Calculated properties

ScPd₆Pb₂ (P-62m, hexagonal) was studied in r2SCAN+rVV10, where its calculated band gap equals 0.0 eV. Within LDA, Cu4Si (I4/m) (-0.5% uniaxial strain along [110]) is found to have a calculated band gap of 0.0 eV. As4Se5 (P21/m) was studied in optPBE-vdW, where its calculated band gap equals 1.1 eV. Within evGW@r2SCAN, SrAg₂GeS₂Se₂ (P1, triclinic) ((010)-plane biaxial strain: -3%, cell clamped out of plane) is found to have a calculated band gap of 1.2 eV. Within HSE06, Mn₅Pd (P-3m1, trigonal) (remark: doubtful) is found to have a calculated band gap of 0.0 eV. Within WC, TiFeCoGa (F-43m) is found to have a calculated band gap of 0.0 eV. Within GW (G0W0@HSE06), chalcopyrite silver gallium sulfide ((100)-plane biaxial strain: +1.6%, cell clamped out of plane) is found to have a calculated band gap of 2.5 eV. In the lab, unstrained AgGaS2 (I-42d) shows a band gap of 2.7 eV (300 K, thermal gap). RbCuF6 (R-3) (on the lattice of RbAuF6) was studied in r2SCAN0, where its calculated band gap equals 3.7 eV. Al₆PAs₅ (R3, rhombohedral) was studied in PBE0, where its calculated band gap equals 3.1 eV. Within HSE06, CuIn₂SbSe₂ (I-4m2, tetragonal) is found to have a calculated band gap of 0.3 eV. Ti3NbN (Pm-3m) was studied in HSE06, where its calculated band gap equals 0.0 eV. Within HSE06, Zn₃Bi₂ (P-3m1, trigonal) is found to have a calculated band gap of 0.0 eV. Within PBE0, CdMnTe₂ (R3m, rhombohedral) (remark: not the ground state) is found to have a calculated band gap of 2.1 eV. Experimentally, CdMnTe2 (alloy, F-43m) has a band gap of 2.2 eV (293 K, optical absorption edge). GeSi5C6 (P-4m2) (on the lattice of SnSi5C6) was studied in SCAN, where its calculated band gap equals 1.7 eV. CoIrGe₂ (P2₁, monoclinic) (under uniaxial strain of +1.6% in the [001] direction, other dimensions fixed) was studied in mBEEF, where its calculated band gap equals 0.0 eV. Within r2SCAN, Ge₁₃Si₃ (R3m, rhombohedral) is found to have a calculated band gap of 0.6 eV. Mg₄Zn₃CdTe₈ (C2, monoclinic) was studied in HSE06, where its calculated band gap equals 2.6 eV. Within rSCAN, 1T-MoS2 (P-3m1) (at 2 GPa) is found to have a calculated band gap of 0.0 eV. V₄CuAgGa₂ (Pm, monoclinic) was studied in HSE06, where its calculated band gap equals 0.0 eV. Within HSE12, PtNi₃Si₂ (P-6m2, hexagonal) (at p = 4.5 GPa) is found to have a calculated band gap of 0.0 eV. lead sulfide (I4/mmm, tetragonal) was studied in r2SCAN, where its calculated band gap equals 0.7 eV. Experiment gives PbS (Fm-3m) a band gap of 0.41 eV (powder, diffuse reflectance). Within optB88-vdW, RuIrCuZn (F-43m, cubic) is found to have a calculated band gap of 0.0 eV. MgAlInHfO₆ (R3, rhombohedral) was studied in HSE06, where its calculated band gap equals 5.4 eV. LiTiSe2 (P-3m1) (at 4 GPa) was studied in WC, where its calculated band gap equals 0.0 eV.